Computed values

compound & symmetry & method & mean atomic volume [Å3/atom] & expt. \\
\hline
spinel zinc gallium oxide & - & r²SCAN+U & 10 & - \\
mercury cadmium selenide (HgCd3Se4) & P-43m & HSE & 29 & - \\
palladium scandium tungsten oxide (PdSc7W12O48) & P1 & r²SCAN & 18 & - \\
CaRh2B2 & Fddd & r²SCAN & 14 & volume = 14.29 Å³/atom (diffraction) \\
sodium gallium phosphide (NaGaP) & C2/m & r²SCAN+rVV10 & 22 & - \\
LaZrSbO6 & P312 & HSE & 14 & - \\
silver bismuth fluoride (AgBiF4) & P4/mmm & r²SCAN+rVV10 & 15 & - \\
SnTe & Pnma & vdW-DF3-opt2 & 32 & SnTe (Fm-3m): volume = 31.45 Å³/atom (diffraction) \\
lead bismuth telluride (PbBi4Te7) & P-3m1 & optB86b-vdW & 35 & - \\
EuAg4Ga & Cmmm & r²SCAN & 21 & - \\
strontium vanadium oxide (SrV3O9) & C222_1 & r²SCAN & 17 & - \\
Ba2ZnGe3 & Fmmm & r²SCAN & 27 & - \\
magnesium cadmium telluride (MgCd2Te3) & Cc & HSEsol & 34 & - \\
calcium vanadium fluoride (CaVF5) & C2/c & r²SCAN & 14 & - \\
Na8Tl7PbNi8F48 & P3 & r²SCAN & 14 & - \\
lead zinc oxide (Pb2ZnO5) & Cmcm & HSE & 14 & - \\
lithium calcium antimonide (LiCaSb) & F-43m & r²SCAN & 25 & - \\
tantalum niobium germanide (Ta3Nb2Ge4) & P2_1/c & r²SCAN & 17 & - \\
AgCuGeTe3 & P21/m & r²SCAN+rVV10 & 25 & - \\
PdTl2As & R3m & r²SCAN+rVV10 & 25 & - \\
K2EuWO4(PO4) & Ibca & r²SCAN & 16 & volume = 16.31 Å³/atom (293 K, diffraction) \\
SrRhBi2 intermetallic & Immm & r²SCAN & 28 & - \\
La16SnSi23O72 & Cm & r²SCAN & 15 & - \\
digadolinium carbide & R-3m & vdW-DF-cx & 23 & - \\